Calculated properties

At the HSE06 hybrid DFT level, Zr2Co3Al (space group R-3m) shows a calculated band gap of 0.00 eV.

According to PET-OMat-S (machine-learned potential), tetragonal ZnIn2Se4 (space group P-42m) (-2% biaxial strain in the (001) plane) has an energy relative to the unstrained cell of 3.293 meV/atom and a mean in-plane stress, positive in tension of -0.953 GPa.

According to r2SCAN meta-GGA, Mg5CdS2Se2Te2 (space group P1) has an energy of formation of -1.26 eV/atom.

According to HSE06 hybrid DFT, orthorhombic La2Co4Ge3As (space group Amm2) has a density of states within about 0.2 eV of the Fermi level of 0.166 states/eV per atom, a spin polarisation near the Fermi level of 54.44 % and a largest spin moment on one atom of 1.858 μB.

According to HSE06 hybrid DFT, cubic AgTeF6 (space group Fm-3m) has a bulk modulus of 27 GPa.

At the r2SCAN+rVV10 level, Ta2MoSe4Te2 (space group P3m1) (-3.6% uniaxial strain along [11-20], other dimensions held) (remark: without LO-TO splitting) shows a top optical phonon of 292 cm-1.

At the PET-OMAD-S (machine-learned potential) level, RbCdBiBr3Cl3 (space group P1) shows a volume of 35.1 Å³/atom.

According to TM, α-W (-0.5% uniaxial strain along [111]) has a density of states within about 0.2 eV of the Fermi level of 0.423 states/eV per atom, a mean Fermi velocity of 8.109 10⁵ m/s, a Drude plasma energy (mean over directions) of 7.362 eV, a Drude plasma energy (in the basal plane) of 7.353 eV, a Drude plasma energy (along c) of 7.379 eV and a resistivity times mean free path, ρλ (mean over directions) of 8.939 10⁻¹⁶ Ω m². Experimentally, W (Im-3m) has a product of resistivity and mean free path of 10.1 10⁻¹⁶ Ω m² (film, by Fuchs' model, Fuchs-Sondheimer fit of resistivity against thickness). Experimentally, unstrained W (Im-3m) has a plasma energy of 7 eV (infrared surface-wave interferometry), a plasma energy of 6.41 eV (Drude fit by eye to infrared optical constants) and a plasma energy of 6.4 eV.

According to optB86b-vdW, Co3CuN (space group Pm-3m) has a net moment of 0.78 μB/atom.

At the r2SCAN meta-GGA level, WSe3 (space group Pm-3m) shows a calculated band gap of 0.00 eV.

At the DFT (PBEsol) level, tetragonal TiTaCoAl5 (space group P4/mmm) (remark: not the ground state) shows a net moment of 0.26 μB/atom.

At the PET-MAD-S 1.6 (machine-learned potential) level, orthorhombic ZrTiHf2O8 (space group C222) shows a volume of 13.5 Å³/atom.

At the PET-OMAD-S+D3(BJ) (machine-learned potential) level, trigonal HfZr2S2Se4 (space group P3m1) (+1.5% biaxial strain in the (0001) plane, other dimensions held) (remark: without LO-TO splitting) shows a top optical phonon of 317 cm-1.

According to r2SCAN meta-GGA, orthorhombic CoGaS (space group Pmn21) has a density of 6.251 g/cm³, a mean distance to the nearest neighbour of 2.234 Å, a lattice constant a of 2.812 Å, a lattice constant b of 5.234 Å, a lattice constant c of 5.802 Å and a mean distance from the Co site to its 8 nearest neighbours of 2.447 Å.

According to r2SCAN meta-GGA, MnFe2Ni (space group I4/mmm) (+2% biaxial strain in the (001) plane) (remark: doubtful: it relaxed to a cell whose proportions differ from the given one's by over 8%; without LO-TO splitting) has a top optical phonon of 300 cm-1.

According to DD-PBE0, orthorhombic Cu2ZnSiS2Se2 (space group Fmm2) has a calculated band gap of 1.78 eV.

At the PET-OMAD-S (machine-learned potential) level, tetragonal VGeP (space group I4mm) shows a lowest optical phonon at the zone centre (negative if imaginary) of 192.1 cm⁻¹.

At the DSH level, monoclinic Al4GeO8 (space group C2/m) (+2% uniaxial strain along [100], other dimensions held) shows a calculated smallest direct gap of 7.924 eV.

At the DFT-LDA level, trigonal RaPbSO6 (space group P312) shows a lowest optical phonon at the zone centre (negative if imaginary) of 64.66 cm⁻¹.

At the DFT (PBEsol) level, LaTeF (space group P-6m2) shows a calculated band gap of 0.54 eV.

According to r2SCAN+SOC, monoclinic HfAu2CuZn2 (space group C2/m) has a density of states within about 0.4 eV of the Fermi level of 0.439 states/eV per atom.

According to HSE06 hybrid DFT, orthorhombic Au3Zn (space group Cmmm) (on the lattice of Au3Ag) has a density of states within about 0.2 eV of the Fermi level of 0.208 states/eV per atom.

According to GW (G0W0@PBEsol), wurtzite GaN (space group P63mc) (+1.2% uniaxial strain along [11-20]) (remark: doubtful: the result may have an error that comes from the set-up or the analysis) has a calculated smallest direct gap of 2.977 eV. When unstrained GaN (wurtzite, P63mc) is measured, the band gap is 3.4 eV (optical).

According to r2SCAN meta-GGA, Be4ZnCd3Se8 (space group P1) has an energy of formation of -0.83 eV/atom.